First-principles data

We ran GGA-PBEsol on Ag2BaSe2 [I4/mmm] and found that its energy of formation is -0.88 eV per atom.
When ordered W0.75Mo0.25Se0.5Te1.5 [Pm] is calculated with LDA (remark: doubtful: it includes the strain energy of another functional's geometry), the energy of formation is -0.19 eV per atom.
We ran r2SCAN+D3(BJ) on W2S3Se [P-3m1] (P-3m1 order with 5% unlike pairs) and found that its energy of formation is -0.88 eV per atom.
We ran GGA-PBEsol on Ca2MnO6Ti [Fm-3m] (remark: not the ground state) and found that its energy of formation is -2.81 eV per atom.
When As2Ga6PSb3 [P31m] is calculated with GGA-PBE, the energy of formation is -0.21 eV per atom.
We ran MACE-MPA-0 (machine-learned potential) on FeN2Pb2 [I4/mmm] (remark: not the ground state) and found that its energy of formation is 0.57 eV per atom.
When ordered Ca0.5Sr0.5ZrO3 [Pmm2] is calculated with GGA-PBE (remark: doubtful), the energy of formation is -3.21 eV per atom.
When AlLa2O6Ru [R-3] is calculated with GGA-PBE, the energy of formation is -2.70 eV per atom.
We ran AM05 on A-type yttrium oxide (remark: doubtful: it includes the strain energy of another functional's geometry) and found that its energy of formation is -3.49 eV per atom. Experiment gives Y2O3 (Ia-3) a formation enthalpy of -1908.5 kJ/mol.
We ran SevenNet-l3i5 (machine-learned potential) on BrSb3Se4 [C2/m] and found that its energy of formation is -0.34 eV per atom.
We ran GGA-PBEsol on ordered BiTe0.25Se0.75 [R-3m] and found that its energy of formation is -0.17 eV per atom.
We ran MACE-MPA-0 (machine-learned potential) on La4Zr3O12 [R-3] and found that its energy of formation is -3.58 eV per atom.
We ran r²SCAN on ordered Ga0.5Al0.5P [Pmc21] and found that its energy of formation is -0.62 eV per atom.
We ran PET-OMat-S (machine-learned potential) on CoCuNi2 [P-6m2] and found that its energy of formation is 0.02 eV per atom.
When CoAg [Cmmm] is calculated with GGA-PBEsol, the energy of formation is 0.50 eV per atom.
We ran LDA on As3Sc2Y [P4/mmm] and found that its energy of formation is -1.48 eV per atom.
We ran GGA-PBEsol on HgMgTe3Zn [Imm2] and found that its energy of formation is -0.44 eV per atom.
We ran PBE+SOC on MoTa [Cmmm] and found that its energy of formation is -0.10 eV per atom.
We ran r²SCAN on alpha-quartz germanium dioxide (remark: doubtful: it includes the strain energy of another functional's geometry) and found that its energy of formation is -1.73 eV per atom. As measured, it has a formation enthalpy of -1.912 eV/atom (hexagonal, α-quartz type, 298 K).
When HfMoN2 [P-6m2] is calculated with r²SCAN, the energy of formation is -0.95 eV per atom.
When B1 strontium sulfide is calculated with r²SCAN, the energy of formation is -2.49 eV per atom. Experimentally, it has a formation enthalpy of -473 kJ/mol (298 K, thermochemical tables).
When As2Ga6P3Sb [P3m1] is calculated with GGA-PBEsol, the energy of formation is -0.27 eV per atom.
When lanthanum aluminate [C2/m] is calculated with MACE-MPA-0 (machine-learned potential), the energy of formation is -3.10 eV per atom. Measurements on La2Al2O6 (R-3c) find a formation enthalpy of -3588 kJ/mol (298 K).
When Ga2AlP2As [P3m1] is calculated with GGA-PBEsol, the energy of formation is -0.41 eV per atom.
We ran GGA-PBEsol on NbO4Sb [Cmmm] (remark: doubtful: it includes the strain energy of another functional's geometry) and found that its energy of formation is -1.95 eV per atom.
When BaCoS4Sn [I-4] is calculated with GGA-PBE, the energy of formation is -0.75 eV per atom.
When Co6TiSiGe5 [P6mm] is calculated with GGA-PBE (remark: doubtful: it includes the strain energy of another functional's geometry), the energy of formation is -0.29 eV per atom.
We ran r²SCAN on C3Si5 [R3m] and found that its energy of formation is 0.21 eV per atom.
We ran RPBE on Ag2InGaO4 [P2/m] and found that its energy of formation is -1.00 eV per atom.
When LuO7YZr2 [Imma] is calculated with GGA-PBE (remark: doubtful: it includes the strain energy of another functional's geometry), the energy of formation is -3.44 eV per atom.
When O6PbSc2Sn [P4/mmm] is calculated with SevenNet-0 (machine-learned potential), the energy of formation is -1.95 eV per atom.
When N2VZr [P-3m1] is calculated with GGA-PBE (remark: doubtful), the energy of formation is -1.07 eV per atom.